Computed values

Within DFT-HSE06, Al5Pt2Ti (I4/mmm, No. 139) is found to have a theoretical band gap of 0.00 eV.
Within MS-PBEl, SnZrMg2N4 (P2/m, No. 10) is found to have a theoretical band gap of 1.80 eV.
Within r²SCANh, C6F15P (R-3, No. 148) (under 6 GPa) is found to have a theoretical band gap of 5.87 eV.
BaSrIr2Rh4In8 (P2/m) was studied in DFT-HSE06, where its theoretical band gap equals 0.00 eV.
LiAg4Sc5 (P4/mmm, No. 123) was studied in DFT-HSE06, where its theoretical band gap equals 0.00 eV.
3R-InAgO2 (applied [11-20]–[0001] shear of +1.2%) was studied in r²SCAN+rVV10, where its theoretical band gap equals 0.67 eV. Experimentally, unstrained InAgO2 (3-layer polytype, R-3m) has a band gap of 2.05 eV (powder, diffuse reflectance).
Within mBEEF, Ga7P6Sb (R3m) is found to have a theoretical band gap of 0.24 eV.
Within DFT-HSE06, MoCu (Pmma) is found to have a theoretical band gap of 0.00 eV.
Sb4O2S2TeSe (P-1) (P-1 order with 67% unlike pairs) was studied in HSE06+D3 (remark: doubtful: the cells may differ in a second way, such as a distortion that only some of them made, so their differences needn't come from the stated change), where its theoretical band gap equals 1.30 eV.
Within DFT (LDA), KOsOCl4 (C2/m) is found to have a theoretical band gap of 0.00 eV.
Eu2O2Te (P-3m1, No. 164) was studied in LDA (VWN), where its theoretical band gap equals 0.00 eV.
Within DFT (LDA), TeSe3O8 (Pm, No. 6) (+2% uniaxial deformation along [010]) is found to have a theoretical band gap of 3.25 eV.
TaCaNO2 (I4/mcm, No. 140) was studied in WC, where its theoretical band gap equals 1.14 eV. In experiments on TaCaNO2 (perovskite, Pnma), the optical gap is 2.4 eV (powder, from absorption onset wavelength, diffuse reflectance).
MoSnS2Se2 (P-3m1, No. 164) was studied in rev-vdW-DF2+SOC, where its theoretical band gap equals 0.00 eV.
Zn6PbTe7 (R3m, No. 160) was studied in DFT-PBEsol, where its theoretical band gap equals 0.45 eV.
YBrClI (P-1, No. 2) (-0.5% uniaxial deformation along [010]) was studied in r²SCAN+D3(BJ), where its theoretical band gap equals 2.95 eV.